According to r²SCAN+D3(BJ)-ATM, LaHfNbO6 (space group P-31c) (+0.5% biaxial strain in the (0001) plane) (remark: without LO-TO splitting) has a highest-frequency Γ mode without LO–TO splitting of 719 cm^-1. According to PET-OMAD-S (machine-learned potential), tetragonal MoTi4HfN6 (space group P4/mmm) (remark: without LO-TO splitting) has a highest-frequency Γ mode without LO–TO splitting of 623 cm^-1. At the PBEsol level, monoclinic InZn2CoMg2 (space group C2/m) (remark: without LO-TO splitting) shows a highest-frequency Γ mode without LO–TO splitting of 289 cm^-1. According to PBEsol, hexagonal Ti2Se (space group P6_3/mmc) ((0001)-plane biaxial strain: -3.6%, cell clamped out of plane) (remark: without LO-TO splitting) has a highest-frequency Γ mode without LO–TO splitting of 358 cm^-1. According to AM05, CsRbLi2Te2 (space group P4mm) (remark: without LO-TO splitting) has a highest-frequency Γ mode without LO–TO splitting of 308 cm^-1. According to r2SCAN, CaInCrF6 (space group P312) (on the lattice of CaInVF6) (remark: without LO-TO splitting) has a highest-frequency Γ mode without LO–TO splitting of 504 cm^-1. At the r2SCAN level, tetragonal Ga2Rh3Nb (space group P4/mmm) (at the lattice parameters of VRh3Ga2) (remark: without LO-TO splitting) shows a highest-frequency Γ mode without LO–TO splitting of 266 cm^-1. At the PBEsol level, triclinic In2AgCuSe2Te2 (space group P1) (shear strain of +2.25% between the [010] and [100] directions) (remark: without LO-TO splitting) shows a highest-frequency Γ mode without LO–TO splitting of 201 cm^-1. At the PET-MAD-S 1.6+D3(BJ) (machine-learned potential) level, hexagonal AlCaSbO (space group P6_3mc) (remark: without LO-TO splitting) shows a highest-frequency Γ mode without LO–TO splitting of 775 cm^-1. According to PET-OMAD-S (machine-learned potential), monoclinic SnGaInZnN4 (space group Pm) (remark: without LO-TO splitting) has a highest-frequency Γ mode without LO–TO splitting of 650 cm^-1. At the HSE06+D3(BJ) level, AgNCO (space group Cmcm) (remark: without LO-TO splitting) shows a highest-frequency Γ mode without LO–TO splitting of 2252 cm^-1. According to PBEsol, cubic RhAsSe (space group P2_13) (remark: without LO-TO splitting) has a highest-frequency Γ mode without LO–TO splitting of 277 cm^-1. According to PBEsol, tetragonal ZnHg2Be2S5 (space group I-4m2) (remark: without LO-TO splitting) has a highest-frequency Γ mode without LO–TO splitting of 563 cm^-1. At the r2SCAN level, trigonal Ga2InAsSb2 (space group P3m1) (-4.5% biaxial strain parallel to (10-10)) (remark: without LO-TO splitting) shows a highest-frequency Γ mode without LO–TO splitting of 237 cm^-1. According to PBEsol, orthorhombic HgLi2GeS2Te2 (space group Fmm2) (remark: without LO-TO splitting) has a highest-frequency Γ mode without LO–TO splitting of 423 cm^-1. According to r2SCAN, orthorhombic MoTa (space group Imma) (remark: without LO-TO splitting) has a highest-frequency Γ mode without LO–TO splitting of 254 cm^-1. At the PET-MAD-S 1.6 (machine-learned potential) level, rhombohedral Cd5SSe3Te (space group R3m) (uniaxial strain ∥ [11-20]: +2.4%, transverse dimensions constant) (remark: without LO-TO splitting) shows a highest-frequency Γ mode without LO–TO splitting of 264 cm^-1. According to r2SCAN, cubic LiKO (space group F-43m) (remark: without LO-TO splitting) has a highest-frequency Γ mode without LO–TO splitting of 311 cm^-1. At the PBEsol level, tetragonal PbCs2Cl5Br (space group I4mm) (remark: without LO-TO splitting) shows a highest-frequency Γ mode without LO–TO splitting of 260 cm^-1. At the PBEsol level, Ga2AlAs3 (space group C222) (remark: without LO-TO splitting) shows a highest-frequency Γ mode without LO–TO splitting of 362 cm^-1. At the HSE06 level, CaCu3B (space group P4mm) (on the lattice of CaPd3B) (remark: without LO-TO splitting) shows a highest-frequency Γ mode without LO–TO splitting of 480 cm^-1. According to r2SCAN, trigonal PbRaTeO6 (space group P312) (remark: without LO-TO splitting) has a highest-frequency Γ mode without LO–TO splitting of 667 cm^-1. According to CHGNet 0.3.0 (machine-learned potential), orthorhombic cobalt sulfarsenide (CoAsS) (space group Pmn2_1) (shear strain of +2.4% between the [010] and [001] directions) (remark: without LO-TO splitting) has a highest-frequency Γ mode without LO–TO splitting of 256 cm^-1. At the PET-OMat-S (machine-learned potential) level, monoclinic Sn2Au2Ca (space group P2_1/m) (at the lattice parameters of BaAu2Sn2) (remark: without LO-TO splitting) shows a highest-frequency Γ mode without LO–TO splitting of 141 cm^-1. In the lab, unstrained Cu2CdGeSe4 (Pmn21) shows a highest zone-centre phonon of 277 cm⁻¹ (powder, 295 K, micro-Raman). At the PBEsol level, stannite Cu2CdGeSe4 (space group I-42m) (-1.2% biaxial strain in the (001) plane) (remark: without LO-TO splitting) shows a highest-frequency Γ mode without LO–TO splitting of 264 cm^-1. According to HSE03, orthorhombic yttrium monocarbide (YC) (space group Cmcm) (at the lattice parameters of YB) (remark: without LO-TO splitting) has a highest-frequency Γ mode without LO–TO splitting of 489 cm^-1. At the PBEsol level, orthorhombic Cu3SbS2Te2 (space group Cmm2) (at the lattice parameters of Cu3VS2Te2) (remark: without LO-TO splitting) shows a highest-frequency Γ mode without LO–TO splitting of 276 cm^-1. At the GFN1-xTB (tight binding) level, tetragonal Al3Ga2InP6 (space group P-4m2) (remark: without LO-TO splitting) shows a highest-frequency Γ mode without LO–TO splitting of 403 cm^-1. According to r2SCAN, ZrAuAg4 (space group P6/mmm) (on the lattice of ZrAuZn4) (remark: without LO-TO splitting) has a highest-frequency Γ mode without LO–TO splitting of 282 cm^-1. According to PET-OMat-S (machine-learned potential), orthorhombic Cu2SiSe3 (space group Imm2) (under 1 GPa pressure) (remark: without LO-TO splitting) has a highest-frequency Γ mode without LO–TO splitting of 413 cm^-1. At the PET-OMat-S+D3(BJ) (machine-learned potential) level, trigonal TiZrHfS6 (space group P3m1) (uniaxial [11-20] strain of +0.75%) (remark: without LO-TO splitting) shows a highest-frequency Γ mode without LO–TO splitting of 359 cm^-1. At the SevenNet-0+D3(BJ) (machine-learned potential) level, rhombohedral BiScSr2O6 (space group R-3) (remark: without LO-TO splitting) shows a highest-frequency Γ mode without LO–TO splitting of 678 cm^-1.